Crystal	Symmetry	System	expt.	Theory	Remark	Result
H<sub>3</sub>CO-Si(O)(O)-Si-F dimer configuration	-	-	-	PBE	-	strain and steric energy penalty 0.82 eV per dimer; E<sub>ion</sub> 4.76 eV
PrWN3	R3c	-	-	r2SCAN	-	density 9.52 g/cm3; decomposition energy (negative if stable) -61 meV atom⁻¹
LaPt<sub>3</sub>	Pm-3m	-	volume = 16.91 Å³/atom (diffraction)	PBE	-	atomic volume 19.0 Å3/atom
LaAgTe<sub>2</sub>	P3m1	Te vacancy	-	r2SCAN+rVV10, against HSE06's band edges	-	position of the defect's donor level below E<sub>CBM</sub> 1.20 eV; distance of the deepest defect level from a band edge 0.69 eV
Ca<sub>5</sub>Pt<sub>2</sub>As	Cmcm	-	-	r2SCAN	-	atomic volume 25.5 Å3/atom
Na<sub>3</sub>MgH<sub>5</sub>	P4/mbm	-	-	DD-r2SCANH	-	smallest vertical gap relative to the band gap E<sub>g</sub>, both from DD-r2SCANH 0.29 eV
RbBeBO<sub>3</sub>	P-6	-	-	r2SCAN	-	density 3.06 g/cm3; cohesive energy E<sub>c</sub> 5.78 eV atom⁻¹
Ti<sub>2</sub>CuGa<sub>5</sub>	P4/mmm	-	-	r2SCAN	-	atomic volume 14.7 Å3/atom
AlB2-type BaGa<sub>2</sub>(10-12) slab	-	-	-	PBE	-	E<sub>surf</sub> 0.68 J/m^2
B<sub>4</sub>O<sub>5</sub>Cl<sub>2</sub>	C2	-	-	HSE06	-	theoretical minimum vertical gap between the valence and conduction bands 7.19 eV
Sn in Rh at 750 °C and −1.3 GPa	-	-	-	PBEsol energies in the five-frequency model	positive pressure is hydrostatic tension	solute diffusion activation energy 3.81 eV
PdAu<sub>2</sub>TiO<sub>6</sub>	C2/m	-	-	HSE06	-	theoretical minimum vertical gap between the valence and conduction bands 2.92 eV
Si: silicon with 2 C, 1 Ge and 1 H added, and 1 Si removed, in charge state −1, structure fd0318	-	-	-	r2SCAN	-	ΔE vs. initial structure -1.76 eV
SrPtP	P-6m2	-	-	r2SCAN	-	atomic volume 22.0 Å3/atom
NbO(PO4)	P4/n	-	-	r2SCAN	-	ion-clamped dielectric constant (r²SCAN) 3.81
HfO2: monoclinic HfO2 with 1 N, 1 Si and 1 H added, and 1 O removed, in charge state +2, structure a13fbc	-	-	-	PBEsol	-	ΔE vs. initial structure -0.02 eV